{"formula": "TaSbSe5", "sg": "Pm", "case": "at 2 GPa", "xc": "DFT-LDA", "V/N [Å^3/atom]": 25.9}
{"formula": "cubic lead titanate", "case": "optimized from Pm-3m input geometry", "xc": "DFT (PBEsol)", "calculated band gap Eg [eV]": 1.56}
{"formula": "Li2TaNbO6", "sg": "No. 148", "case": "shear strain of +1.5% between the [11-20] and [1-100] directions", "xc": "HSE06@PBE", "calculated band gap Eg [eV]": 4.71}
{"formula": "LaPt5", "sg": "No. 191", "lab value": "volume = 18.42 Å³/atom (diffraction)", "xc": "DFT (r2SCAN)", "V/N [Å^3/atom]": 18.7}